| Compound | Symmetry | System | experiment | Theory | Remark | Result |
|---|---|---|---|---|---|---|
| Ba3V4O13 | C2/c | on the r2SCAN+D4 structure | - | DFT (r2SCAN) | of the electrons alone, at long wavelengths | refr. index 1.83; refractive index anisotropy (Δn) 0.0550 |
| tetragonal BiOCl | P4/nmm | - | - | PBE0 | - | highest Γ phonon frequency (with NAC) 556 cm⁻¹ |
| B2 TiCo | Pm-3m | - | a = 2.988 Å (cubic) | DFT-PBEsol | - | a-axis lattice constant 2.940 Å |
| cesium holmium zinc telluride CsHoZnTe3 | Cmcm | r2SCAN+rVV10 optimized structure | band gap = 2.12 eV (approximate value) | r2SCAN0 | 4f levels left out | theoretical lowest direct bandgap 2.99 eV |
| potassium molybdenum oxide K3Mo10O30 | C2/m | - | - | hybrid DFT (HSE06) | - | formation enthalpy -1.96 eV per atom |
| lanthanum ferrite perovskite | Pnma | - | formation enthalpy = -1374 kJ/mol (298 K) | r2SCAN+D4 | - | formation enthalpy -2.84 eV per atom |
| europium gallium selenide EuGa2Se4 | Fddd | r2SCAN+rVV10 optimized structure | - | PBE0 | - | theoretical bandgap 2.83 eV |
| Mg7Si4O14(OH)2 | C2 | - | - | LAK | - | a-axis lattice constant 10.196 Å; lattice parameter b 11.607 Å; unit-cell edge length c 5.669 Å; β angle 126.31 ° |